Calculated properties

[PET-OMat-S (machine-learned potential)] BaMg₂Bi₂ (#164): volume = 35.2 Å³ per atom; vs lab value: volume = 33.63 Å³/atom (diffraction)
[PET-OMAD-S (machine-learned potential)] ordered Sn₁.₅Ge₁.₅N₄ (#5): polycrystalline shear modulus in the Voigt-Reuss-Hill approximation = 50.04 GPa, VRH-averaged elastic modulus E = 124.2 GPa, ν (Hill average) = 0.241, empirically predicted hardness HV = 7.556 GPa, speed of sound (longitudinal, polycrystalline) = 4.835 km/s, S-wave velocity of the polycrystalline material = 2.825 km/s
[DFT (LDA)] WNb3 (P2/m): incompressibility = 227 GPa
[HSEsol] Pb6SSe5 (C2/m): theoretical bandgap = 0.82 eV
[SevenNet-0 (machine-learned potential)] K₂WCl₆ (potassium hexachlorotungstate(IV)) (#225), -0.5% biaxial strain in the (001) plane: energy relative to the unstrained structure = 0.064 meV/atom, mean biaxial stress (tension positive) = -0.077 GPa
[WC] GeBiSbTe4, sheet, +2% biaxial strain in its plane (remark: doubtful): conduction band minimum below the vacuum level = 4.58 eV
[DFT-r2SCAN] SrMn₃Pt₄O₁₂ (#204): largest atomic spin magnetic moment = 4.200 Bohr magnetons
[LDA (VWN)] MnP-type NiSi (Pnma), +1% uniaxial strain along [010], other dimensions held: average DOS within approximately ±0.2 eV of the Fermi level = 0.256 states/eV per atom
[WC] ZrSi (Cmmm), on the lattice of TiSi: theoretical bandgap = 0.00 eV; vs lab value: unstrained ZrSi (B27, Pnma): band gap = 0 eV (metallic, no gap)
[r2SCAN+rVV10] Mg7MnAs4 (P-42m): total magnetic moment per atom = 0.27 μB/atom
[BLYP] ZrNb2N3 (Immm), +1.2% biaxial strain in the (100) plane: volume = 12.0 Å³ per atom
[PET-OMAD-S (machine-learned potential)] ordered Ga₀.₅Al₀.₅Sb (#156): single-crystal elastic constant C44 = 22.60 GPa
[DFT-PBEsol] PtSe₂ (platinum diselenide), 2D form, +2.4% uniaxial strain in its plane, at right angles to a shortest lattice vector, other dimensions held: hole effective mass (harmonic mean over directions) = 0.668 m0, energy relative to the unstrained structure = 5.198 meV/atom, uniaxial stress as force per unit width (positive for tension) = 1.774 N/m
[revTPSS] Fe2NiSi (F-43m): average DOS within approximately ±0.2 eV of the Fermi level = 0.771 states/eV per atom, avg. Fermi velocity vF = 3.263 10⁵ m/s, degree of spin polarisation around EF = -44.24 %, largest atomic spin magnetic moment = 2.600 Bohr magnetons
[DFT-r2SCAN] Sr₂TiSnO₆ (#87), +3% uniaxial strain along [001] (remark: doubtful): hole effective mass (harmonic mean over directions) = 1.605 m0
[DFT (LDA)] CoB (cobalt monoboride) (#63): volume = 7.4 Å³ per atom; vs lab value: CoB (Pnma): volume = 7.86 Å³/atom (diffraction)
[DFT (LDA)] trigonal selenium (#152) (remark: doubtful: it relaxed to a cell whose proportions differ from the given one's by over 8%): theoretical bandgap = 0.21 eV; vs lab value: band gap = 1.84 eV (gray, helical chains)
[DFT-PBEsol] rhombohedral lanthanum aluminum oxide (#167): volume = 10.8 Å³ per atom; vs lab value: volume = 11.05 Å³/atom (diffraction)
[MACE-MPA-0 (machine-learned potential)] ordered Sn₀.₅Si₀.₅O₂ (#5): lowest Γ-point phonon frequency excluding acoustic modes (imaginary reported as negative) = 45.12 cm⁻¹
[PET-OMAD-S (machine-learned potential)] CaPd₂Ge₂ (#139): volume = 18.4 Å³ per atom
[DFT-PBE] RbZn₂BO₃F₂ (#155): theoretical density = 3.233 g/cc, ⟨dNN⟩ = 1.802 Å, lattice parameter a = 4.986 Å, unit-cell edge length c = 22.40 Å, average Zn-site bond length (4 nearest neighbors) = 1.957 Å
[DFT-PBEsol] LuYAg₆ (#166): lattice parameter a = 4.766 Å, unit-cell edge length c = 23.40 Å, theoretical density = 9.861 g/cc, ⟨dNN⟩ = 2.898 Å
[DFT-PBEsol] Zn₃InAlO₆ (#160), +2% uniaxial strain along [0001]: lattice parameter a = 3.230 Å, unit-cell edge length c = 42.11 Å, theoretical density = 5.682 g/cc, ⟨dNN⟩ = 1.963 Å, minimum first-shell distance around Zn = 1.972 Å, longest Zn bond length in the first coordination shell = 1.984 Å
[MS2] Mg10AlAs (Amm2), +2.4% uniaxial strain along [010]: average DOS within approximately ±0.4 eV of the Fermi level = 0.371 states/eV per atom
[DFT-r2SCAN] ordered CuGa₀.₅Al₀.₅O₂ (#164) (remark: without LO-TO splitting): highest-frequency Γ mode without LO–TO splitting = 795 cm⁻¹
[DFT-PBEsol] rock-salt CaTe (Fm-3m): volume = 31.3 Å³ per atom; vs lab value: volume = 31.93 Å³/atom (diffraction)
[DFT-r2SCAN] hexagonal Mg₂Ni (#180), -1% biaxial strain in the (11-20) plane: average DOS within approximately ±0.4 eV of the Fermi level = 0.457 states/eV per atom
[DFT-PBE] Mo (Fm-3m): volume = 16.0 Å³ per atom; vs lab value: Mo (Im-3m): volume = 15.58 Å³/atom (diffraction)
[DFT-r2SCAN] MgHgSeTe (P3m1): incompressibility = 42 GPa
[DFT-PBE] CrFe3 (R-3m) (remark: not the ground state; doubtful): total magnetic moment per atom = 0.86 μB/atom
[DFT-PBE] WFeCo₂P₂ (#26), -4.5% biaxial strain in the (001) plane: average DOS within approximately ±0.4 eV of the Fermi level = 0.687 states/eV per atom, degree of spin polarisation around EF = -11.34 %, largest atomic spin magnetic moment = 1.984 Bohr magnetons, mean biaxial stress (tension positive) = -18.74 GPa
[DFT-PBE] TaMoB₄ (#187): theoretical bandgap = 0.00 eV